{"formula": "Y4Sb3As", "sg": "Pm-3m", "xc": "vdW-DF-C09", "E_form [eV atom⁻¹]": -1.32}
{"formula": "Ag2MgBaSi", "sg": "I-4m2", "xc": "r2SCAN", "lowest zone-center optical phonon frequency (negative if imaginary) [cm^-1]": 60.24}
{"formula": "Cu2Au3Zr3", "sg": "P-62m", "xc": "PBEsol", "E_form [eV atom⁻¹]": -0.42}
{"formula": "Cu2RuW", "sg": "Amm2", "xc": "r2SCAN", "volume per atom [Å3/atom]": 13.2}
{"formula": "WGe2 (tungsten digermanide)", "sg": "I4/mmm", "case": "-2% biaxial strain in the (001) plane", "xc": "PBEsol", "mean density of states in a window of roughly ±0.2 eV centred on E_F [states/eV per atom]": 0.308, "Fermi-surface average of v_F [10⁵ m/s]": 4.996, "elastic strain energy [meV per atom]": 16.78, "half-trace of the in-plane stress tensor (compression negative) [GPa]": -9.268}
{"formula": "Sn2Si3C4Ge", "sg": "R3m", "case": "at 1.5 GPa", "xc": "HSE06", "volume per atom [Å3/atom]": 14.2}
{"formula": "Zr8Co3Ni", "sg": "P422", "xc": "PET-OMat-S (machine-learned potential)", "E_form [eV atom⁻¹]": -0.28}
{"formula": "GeSi2", "sg": "P-3m1", "case": "+1.5% biaxial strain in the (0001) plane", "xc": "PBEsol", "remark": "without LO-TO splitting", "highest-frequency Γ mode without LO–TO splitting [cm^-1]": 471}
{"formula": "SnO2 (stannic oxide)", "sg": "Pbca", "xc": "rigid-ion Morse (force field)", "remark": "doubtful: this method may have relaxed the cell to another structure than the given one", "volume per atom [Å3/atom]": 11.4, "expt.": "SnO2 (P42/mnm): volume = 11.92 Å³/atom (diffraction)"}
{"formula": "PbCs2Cl3I", "sg": "I4mm", "xc": "r2SCAN", "a-axis length [angstrom]": 5.679, "cell length c [angstrom]": 18.41, "crystal density [g/cm^3]": 3.951, "avg. NN distance r_NN [angstrom]": 3.117}
{"formula": "CdMgSe2", "sg": "P-4m2", "case": "-0.75% biaxial strain in the (100) plane", "xc": "r2SCAN", "volume per atom [Å3/atom]": 27.3}
{"formula": "Mo2Ti3", "sg": "R-3m", "case": "+1% biaxial strain in the (0001) plane", "xc": "HISS", "remark": "without LO-TO splitting", "highest-frequency Γ mode without LO–TO splitting [cm^-1]": 281}